DFT results

* AuCuS (Cmcm): r²SCAN formation energy -0.2 eV/atom
* tetragonal Ti2Ru2In (P4/mbm, No. 127): r²SCAN (remark: doubtful: two programs disagree under PBEsol) refractive index at 589 nm 3.496
* monoclinic AgScS2O8 (C2/m, No. 12): r²SCAN (remark: doubtful) mean electron effective mass 2.36 m_e
* monoclinic Fe2CoPt3 (P2/m, No. 10): optPBE-vdW calculated band gap 0.0 eV
* tetragonal Nb3MoRu2 (P4/mmm, No. 123), ε = +1.5% along [001], all other strain components zero: r²SCAN (remark: doubtful: the k-mesh, or the interpolation on it, may be too coarse) density of states within about 0.2 eV of the Fermi level 0.726 states/eV per atom
* monoclinic Mg4CdHgZn2Se8 (Pm, No. 6): GGA-PBEsol hole mass (harmonic mean over directions) 0.294 m_e
* BaMg2Ge2 (I4/mmm): HSE (remark: doubtful: it includes the strain energy of another functional's geometry) formation energy -0.5 eV/atom
* orthorhombic PbCu2O3 (Cmmm, No. 65): MACE-MPA-0 (machine-learned potential) lowest optical phonon at the zone centre (negative if imaginary) -152.4 cm⁻¹
* triclinic C14H14N4Se6 (P-1, No. 2): rVV10 volume 12 Å³/atom
* orthorhombic NaAs3O4I2 (Amm2, No. 38), external pressure of 2 GPa: r²SCAN volume 17 Å³/atom
* orthorhombic ordered Sn0.75Si0.25 (Imm2, No. 44): r²SCAN formation energy 0.1 eV/atom
* tetragonal OI2 (I41/amd, No. 141), external pressure of 0.5 GPa: rev-vdW-DF2 volume 25 Å³/atom
* rhombohedral La2NiCdO6 (R-3, No. 148): LDA mean electron effective mass 3.01 m_e
* hexagonal UNi6Ge6 (P6/mmm, No. 191): HSE12 calculated band gap 0.0 eV
* rhombohedral LuAsO3 (R3m, No. 160): LDA formation energy -2.6 eV/atom
* monoclinic BaSr3Ce2O6 (C2, No. 5): HSE largest spin moment on one atom 0.983 μB
* hexagonal Os2B3 (P63/mmc, No. 194): HSE bulk modulus 371 GPa; vs measured: bulk modulus 396 GPa (equation of state)
* orthorhombic BaIr2Tl5 (Immm, No. 71), external pressure of 1.5 GPa: r²SCAN longest distance from Ir to its first shell of neighbours 2.900 Å, change in volume -2.649 %
* tetragonal Ta3B2 (P4/mbm, No. 127), under biaxial strain of -4.5% in the (110) plane: MACE-MPA-0 (machine-learned potential) volume 12 Å³/atom
* triclinic C6H6BIO2 (P-1, No. 2), external pressure of 1.5 GPa: DD-r2SCANH calculated smallest direct gap 5.462 eV
* tetragonal BaPd2AsSb (I4/mmm, No. 139), shear strain of +6.75% between the [001] and [110] directions: LAK calculated band gap 0.0 eV
* tetragonal ZrTiPt2Si2 (P-4m2, No. 115): SevenNet-l3i5 (machine-learned potential) bulk modulus 150 GPa
* orthorhombic CuTiN2 (Pnma, No. 62): PET-OMat-S (machine-learned potential) formation energy -0.6 eV/atom
* rhombohedral InGa6As7 (R3m, No. 160), -2.4% biaxial strain in (0001), no Poisson relaxation: HSE calculated band gap 1.2 eV
* orthorhombic In2Al2PAs3 (Cmm2, No. 35), under biaxial strain of -3% in the (001) plane: MACE-MPA-0 (machine-learned potential) volume 25 Å³/atom
* orthorhombic Fe5Ru4Si3 (Imm2, No. 44): HSE volume 12 Å³/atom
* hexagonal tungstia (P6/mmm, No. 191): GGA-PBEsol calculated band gap 0.6 eV; vs measured: WO3 (hexagonal, P6/mmm): optical gap 3.17 eV (nanostructure, hydrothermal nanosheet film grown with 20% ethanol, UV-Vis Tauc plot)
* orthorhombic Sc2GaSb (Cmcm, No. 63), uniaxially strained by -3.6% along [001]: HSEsol volume 22 Å³/atom
* cubic Rb2CdZnF6 (Fm-3m, No. 225): HLE16 mean electronic relative permittivity 1.978, long-wavelength refractive index (mean over directions) 1.406, birefringence (extraordinary less ordinary index) 0.000
* orthorhombic Zn2SnGeN4 (Pmn21, No. 31), under biaxial strain of +0.75% in the (010) plane: GGA-PBEsol mean electron effective mass 0.09 m_e
* tetragonal TiVSi (P4/nmm, No. 129): LDA volume 14 Å³/atom
* orthorhombic ordered CaS0.25Se0.75 (Cmmm, No. 65): GGA-PBEsol shear modulus (Hill average) 36.27 GPa, Young's modulus (Hill average) 88.94 GPa, Poisson's ratio (Hill average) 0.226, longitudinal speed of sound in a polycrystal 5.322 km/s, transverse speed of sound in a polycrystal 3.165 km/s